Simulation summary

At the r²SCAN level, RuAl2 (space group P4/mmm) shows a (ρλ)_ab of 9.675 10⁻¹⁶ Ω m² and a ρλ figure of merit for c-axis transport of 12.93 10⁻¹⁶ Ω m².
When Ga (Cmce) is measured, the volume is 19.59 Å³/atom (diffraction). According to DFT-LDA, alpha-gallium has a V/N of 18.5 Å3/atom.
In experiments on unstrained YIn3 (Pm-3m), the volume is 24.33 Å³/atom (diffraction). At the DFT-LDA level, AuCu3-type YIn3 (space group Pm-3m) (+1% biaxial strain in the (001) plane) shows a V/N of 23.3 Å3/atom.
At the DFT-LDA level, NiAs-type TiAs (space group P63/mmc) shows a V/N of 16.7 Å3/atom.
According to PET-OMAD-S (machine-learned potential), HfMoN (space group P3m1) has a lowest q = 0 optical phonon frequency ν_opt (minus sign if imaginary) of 109.0 cm-1.
According to r²SCAN, AlBNAs (space group R3m) has a formation energy per atom of -0.70 eV atom⁻¹.
Measurements on GaN (hexagonal, P63mc) at ambient pressure find a band gap of 3.44 eV (298 K). At the r²SCAN level, wurtzite gallium nitride (space group P63mc) (at 12 GPa) shows a calculated direct band gap of 2.941 eV.
According to GGA-PBEsol, L12 scandium trialuminide has a V/N of 16.8 Å3/atom.
At the r²SCAN level, AlB2-type yttrium diboride shows a (ρλ)_ab of 11.16 10⁻¹⁶ Ω m² and a ρλ figure of merit for c-axis transport of 14.99 10⁻¹⁶ Ω m².
At the r²SCAN level, Mo3TiN4 (space group Pm-3m) shows a formation energy per atom of -0.57 eV atom⁻¹.
At the revPBE level, TiMo (space group Pm-3m) shows a V/N of 16.1 Å3/atom.
In the lab, unstrained SiC (zincblende, F-43m) shows an electron mass of 0.31 m_e. According to GFN1-xTB (tight binding), 3C-silicon carbide (space group F-43m) (-1.2% uniaxial strain along [110]) has an electron band mass of 0.43 m_e.